Calculated properties

CsSr4 (R-3m) by PET-OMAD-S (machine-learned potential) => mean atomic volume 57.5 Å³ per atom
MgFeCr4O8 (Imm2), +1.5% uniaxial strain along [100] by PBE => mean atomic volume 10.6 Å³ per atom
SnSiO4 (P63) by PBE+D3(BJ) => mean atomic volume 19.1 Å³ per atom
AlB5N6 (P-6m2) by PBE+D3(BJ) => mean atomic volume 9.9 Å³ per atom
CuAlNBr (I2$_1$2$_1$2$_1$), -1.6% biaxial strain in the (001) plane by PET-MAD-S 1.6 (machine-learned potential) => mean atomic volume 16.0 Å³ per atom
InPt (Pm-3m) by r²SCAN => mean atomic volume 17.8 Å³ per atom
Mn$_3$CuZn$_4$ (Cmmm) by SevenNet-l3i5 (machine-learned potential) => mean atomic volume 13.5 Å³ per atom
TaNbP2 (C2) by LDA => mean atomic volume 15.3 Å³ per atom
Nb$_6$BC$_3$ (Amm2) by PBEsol => mean atomic volume 11.9 Å³ per atom
ordered Ta$_{0.5}$Nb$_{0.5}$N (Imm2), +0.8% biaxial strain in the (001) plane by PBE => mean atomic volume 11.0 Å³ per atom
ordered Sn$_{0.125}$Si$_{0.375}$Ge$_{0.5}$ (Cm), -1.5% biaxial strain in the (100) plane by PET-OMat-S (machine-learned potential) => mean atomic volume 23.2 Å³ per atom
ordered SrHf$_{0.5}$Ti$_{0.5}$O$_3$ (P4/mmm) by r²SCAN => mean atomic volume 12.9 Å³ per atom
Sn (I4/mmm) by GFN1-xTB (tight binding) => mean atomic volume 36.2 Å³ per atom [experimental value: Sn (I41/amd): volume = 27.06 Å³/atom (298 K, diffraction)]
ordered Mg$_{0.75}$Zn$_{0.25}$O (P4/mmm), -2.4% uniaxial strain along [001] by vdW-DF-cx => mean atomic volume 9.6 Å³ per atom
HfMoN2O2 (C2/m) by PET-OMat-S (machine-learned potential) => mean atomic volume 14.1 Å³ per atom
ZrNbN$_2$ (Pmma) by SevenNet-0 (machine-learned potential) => mean atomic volume 11.6 Å³ per atom